Calculated properties

C6Si5Sn in P3m1 | PBEsol | cell volume per atom: 11.2 Å³/atom
F6LiMoRb2 in Fm-3m | PBEsol | cell volume per atom: 14.3 Å³/atom
inverse Heusler CoMn2Si in F-43m | PBE (remark: doubtful) | cell volume per atom: 11.1 Å³/atom
CoGeNa2O4 in Pmn21 | PBEsol | cell volume per atom: 13.2 Å³/atom [experiment: CoGeNa2O4 (Pc): volume = 13.38 Å³/atom (diffraction)]
Cl6NbTi in Fm-3m, P = 1 GPa | LDA | cell volume per atom: 25.8 Å³/atom
CGeSnTa in P3m1 | PET-OMat-S (machine-learned potential) | cell volume per atom: 19.1 Å³/atom
cubic Na3Sb in Fm-3m | PBE | cell volume per atom: 26.7 Å³/atom [experiment: Na3Sb (P63/mmc): volume = 29.48 Å³/atom (diffraction)]
CrMo2N4Ta in P3m1 | r2SCAN (remark: doubtful) | cell volume per atom: 9.8 Å³/atom
CoNi4Si10 in I4/m, (001) in-plane biaxial strain of +2% | r2SCAN | cell volume per atom: 13.0 Å³/atom
SiGe in R3m | MACE-MPA-0 (machine-learned potential) | cell volume per atom: 21.8 Å³/atom
MgZnSe2 in R-3m | LAK | cell volume per atom: 20.2 Å³/atom
Li6PSbTe8 in Amm2 | PBE | cell volume per atom: 29.3 Å³/atom
CsReS4 in I41/amd | AM05 | cell volume per atom: 35.7 Å³/atom
ordered AlAs0.5Sb0.5 in R3m, ε_[11-20] = +2%, uniaxial | r2SCAN | cell volume per atom: 26.4 Å³/atom
B3CoMo3 in Cmcm | PBE | cell volume per atom: 10.3 Å³/atom
AlF6LiZn in P312 | PBEsol | cell volume per atom: 10.1 Å³/atom
ordered Sc0.8In0.2N in R-3m | r2SCAN | cell volume per atom: 11.7 Å³/atom
hcp Ni in P63/mmc, -1.6% uniaxial strain along [1-100] | PBEsol | cell volume per atom: 10.3 Å³/atom [experiment: unstrained Ni (Fm-3m): volume = 10.94 Å³/atom (293 K, diffraction)]
AlC2ScZn in P-4m2, P = 4.5 GPa | PBE | cell volume per atom: 13.1 Å³/atom
ordered GeS0.4Se0.6 in R-3m | PBEsol | cell volume per atom: 21.2 Å³/atom
InN | r2SCAN | cell volume per atom: 15.6 Å³/atom [experiment: volume = 15.39 Å³/atom (diffraction)]
F2H2InLi in R3m, P = 6 GPa | PBEsol | cell volume per atom: 9.9 Å³/atom
B3C2Co3Re2 in Imm2 | PBE | cell volume per atom: 9.1 Å³/atom
chalcopyrite As2CdGe in I-42d | PET-OMat-S (machine-learned potential) | cell volume per atom: 26.4 Å³/atom